Computed values

formula; space group; method; result; lab value
tetragonal PVZr; No. 139; r2SCAN; "density 6.210 g/cm³; mean distance to the nearest neighbour 2.566 Å; lattice constant a 3.650 Å; lattice constant c 13.90 Å; mean distance from the P site to its 9 nearest neighbours 2.616 Å"; -
Zr4Rh4BiSb3; P-43m; r2SCAN; "density 8.870 g/cm³; mean distance to the nearest neighbour 2.727 Å; lattice constant a 6.324 Å; mean distance from Sb to its 4 nearest neighbours 2.727 Å; mean distance from Bi to its 4 nearest neighbours 2.773 Å"; -
hexagonal Ge3Y2Zn; No. 187; r2SCAN; "density 6.215 g/cm³; mean distance to the nearest neighbour 2.665 Å; lattice constant a 4.224 Å; lattice constant c 7.973 Å; mean distance from the Ge site to its 3 nearest neighbours 2.439 Å"; -
hexagonal AsCV2; No. 194; r2SCAN; "density 6.656 g/cm³; mean distance to the nearest neighbour 2.185 Å; lattice constant a 3.111 Å; lattice constant c 11.24 Å; mean distance from the As site to its 12 nearest neighbours 2.820 Å"; density = 6.63 g/cm³ (theoretical density from lattice parameters), a = 3.111, c = 11.39 Å (293 K, powder XRD)